First-principles data

When RbMnTa2O7 (rubidium manganese tantalum oxide) (space group Pmc2_1) is calculated with PBE+U, the average volume per atom is 14.0 Å³/atom.
When wurtzite AlP (space group P63mc) is calculated with rSCAN, the average volume per atom is 20.5 Å³/atom.
When fluorite-type CoSi2 (+1.2% uniaxial strain along [111]) is calculated with DFT-LDA, the average volume per atom is 12.3 Å³/atom. Experiment gives unstrained CoSi2 (Fm-3m) a volume of 12.87 Å³/atom (diffraction).
When GaAlSb2 (space group P3m1) is calculated with GGA-PBE, the average volume per atom is 30.3 Å³/atom.
When In6PNAs4 (space group Pmm2) (+1.2% biaxial strain in the (001) plane) is calculated with GFN1-xTB (tight binding), the average volume per atom is 25.5 Å³/atom.
When NbPCl (space group P-6m2) (at 1.5 GPa) is calculated with vdW-DF-C09, the average volume per atom is 18.2 Å³/atom.
When WMoN2 (tungsten molybdenum nitride) (space group Pnnm) is calculated with DFT-LDA (remark: doubtful: the cells may differ in a second way, such as a distortion that only some of them made, so their differences needn't come from the stated change), the average volume per atom is 9.8 Å³/atom.
We ran GGA-PBE on SrHfCu2Sb4 (strontium hafnium copper antimonide) (space group P4mm) (at 2 GPa) and found that its average volume per atom is 22.8 Å³/atom.
We ran GGA-PBEsol on the Pt-Ni compound Pt3Ni4 (space group C2/m) (spins ferromagnetic) and found that its average volume per atom is 12.6 Å³/atom.
We ran PET-OMat-S (machine-learned potential) on w-BN (+0.5% biaxial strain in the (10-10) plane) and found that its average volume per atom is 6.0 Å³/atom. Experimentally, unstrained BN (F-43m) has a volume of 5.91 Å³/atom (diffraction).
When CoNiSn2 (space group Pmm2) is calculated with MACE-MPA-0 (machine-learned potential) (remark: doubtful: it relaxed to a cell whose proportions differ from the given one's by over 8%), the average volume per atom is 16.9 Å³/atom.
We ran GGA-PBEsol on ZrVSiGe (space group Pmm2) (-1.2% biaxial strain in the (001) plane) and found that its average volume per atom is 15.9 Å³/atom.